Simulation summary

MnCo3Pt2Ni2 [P-4m2], at 16 GPa / r2SCAN+rVV10 / electronic density of states near the Fermi level (within about 0.2 eV): 0.542 states/eV per atom / spin polarization near EF: -49.44 % / largest atomic spin magnetic moment: 3.627 μ_B
Zr2Pt3 [I4/mmm] / r2SCAN meta-GGA / electronic density of states near the Fermi level (within about 0.2 eV): 0.477 states/eV per atom
Hf3CrN4 [R-3m] / r2SCAN meta-GGA / electronic density of states near the Fermi level (within about 0.2 eV): 0.247 states/eV per atom / spin polarization near EF: -22.20 % / largest atomic spin magnetic moment: 2.227 μ_B
PdRu6 [R-3m] / r2SCAN+rVV10 / electronic density of states near the Fermi level (within about 0.2 eV): 1.085 states/eV per atom
Hf3GaN2 [Immm] / WC / electronic density of states near the Fermi level (within about 0.2 eV): 0.290 states/eV per atom
ZrFeRhTl [F-43m] / GGA-PBEsol / electronic density of states near the Fermi level (within about 0.2 eV): 0.307 states/eV per atom / Fermi velocity averaged over the Fermi surface: 2.629 10⁵ m/s / isotropic shear modulus μ (Hill approximation): 75.05 GPa / Young's modulus (Voigt–Reuss–Hill average): 197.8 GPa / C11: 255.8 GPa / C12: 143.7 GPa
RbHgBr3 [Pm-3m] / r2SCAN meta-GGA / electronic density of states near the Fermi level (within about 0.2 eV): 0.150 states/eV per atom
PbZnSe2 [P4/mmm] / r2SCAN meta-GGA / electronic density of states near the Fermi level (within about 0.2 eV): 0.189 states/eV per atom / Fermi velocity averaged over the Fermi surface: 7.292 10⁵ m/s
Cu6Pb [R-3m] / GGA-PBEsol / electronic density of states near the Fermi level (within about 0.2 eV): 0.295 states/eV per atom
Ca4Ir2Rh2AlGa [C2] / optPBE-vdW / electronic density of states near the Fermi level (within about 0.2 eV): 0.411 states/eV per atom
La3C2 [R-3m], at 5 GPa / r2SCAN meta-GGA / electronic density of states near the Fermi level (within about 0.2 eV): 0.461 states/eV per atom
WTiS2Se2 [P3m1], on the lattice of WZrS2Se2 / rev-vdW-DF2 / electronic density of states near the Fermi level (within about 0.2 eV): 0.401 states/eV per atom
MnRu2Sb [Fm-3m] / HSE06 hybrid DFT / electronic density of states near the Fermi level (within about 0.2 eV): 0.313 states/eV per atom / spin polarization near EF: 62.83 % / largest atomic spin magnetic moment: 4.162 μ_B; vs experiment: ordered moment = 4.4 μB (for Mn, neutron diffraction)
Ti4InPbN2 [P-6m2], -3.6% biaxial strain in the (0001) plane / revTPSS / electronic density of states near the Fermi level (within about 0.2 eV): 0.543 states/eV per atom
Ti5Fe4Au [P4/mmm] / r2SCAN meta-GGA / electronic density of states near the Fermi level (within about 0.2 eV): 0.439 states/eV per atom
CaPdPO6 [P312], on the lattice of BaPdPO6 / r2SCAN meta-GGA (remark: doubtful: the average over energy may be far from the value at the Fermi level itself, and can even change the other way) / electronic density of states near the Fermi level (within about 0.2 eV): 0.603 states/eV per atom